HSE06+D3 run on galena (lead sulfide) [Fm-3m, #225] finished: computed band gap = 0.6 eV; vs experiment: band gap = 0.4 eV (galena)
revPBE+D3 run on Mn3Al2Si3O12 [Ia-3d] (remark: D3 may have made this false) finished: isotropic shear modulus = 86.0 GPa, isotropic Young's modulus = 220 GPa, isotropic Poisson's ratio = 0.279, elastic constant C11 = 285 GPa, elastic constant C12 = 106 GPa, elastic constant C13 = 106 GPa; vs experiment: shear modulus = 96.3 GPa (spessartite, garnet, single crystal, 298 K, 95 mol% spessartite), Poisson's ratio = 0.274 (garnet, single crystal, 298 K, Hill average of single-crystal constants, resonance), C11 = 309.5 GPa (spessartite, garnet, single crystal, 298 K, 95 mol% spessartite), C12 = 113.5 GPa (spessartite, garnet, single crystal, 298 K, 95 mol% spessartite)
revPBE+D3 run on GdFe3(BO3)4 (gadolinium iron borate) [R32, #155] (remark: D3 may have made this false) finished: isotropic shear modulus = 48.2 GPa, isotropic Young's modulus = 131 GPa, isotropic Poisson's ratio = 0.359, elastic constant C11 = 286 GPa, elastic constant C12 = 165 GPa, elastic constant C13 = 93.5 GPa
r2SCAN with independent particles and G0W0's gap, at long wavelengths run on Bi12GeO20 [I23, #197], geometry optimized with r2SCAN finished: refractive index = 2.30, birefringence = 0.000; vs experiment: refractive index = 2.6 (single crystal, at 633 nm)
an optimally tuned hybrid with spin-orbit coupling run on CsYHgSe3 [Cmcm], on the r2SCAN+rVV10 structure finished: computed least direct gap = 2.73 eV; vs experiment: optical gap = 2.54 eV (orthorhombic, single crystal, (001) face)
BLYP run on Cr2GaC (chromium gallium carbide) [P6_3/mmc, #194] finished: spin moment of Cr = 0.81 μB
HSEsol run on FeGa3 (iron trigallide) [P4_2/mnm, #136] finished: volume = 15 Å³/atom; vs experiment: volume = 16.12 Å³/atom (diffraction)
LDA run on orthorhombic nickel monosilicide [Pnma, #62] finished: formation energy = -0.6 eV/atom; vs experiment: formation enthalpy = -89.6 kJ/mol (298 K)
r2SCAN+rVV10 run on stannite Cu2ZnGeSe4 [I-42m] finished: cohesive energy = 3.52 eV per atom
rVV10 run on BaMgF4 (barium magnesium fluoride) [Cmc2_1, #36] finished: volume = 15 Å³/atom; vs experiment: volume = 14.53 Å³/atom (250 K, diffraction)
rVV10 run on AgGdGe [P-62m, #189] finished: volume = 22 Å³/atom; vs experiment: volume = 20.92 Å³/atom (diffraction)
RPBE run on AlN3Ti4 [P6_3/mmc, #194] finished: volume = 12 Å³/atom; vs experiment: volume = 11.33 Å³/atom (diffraction)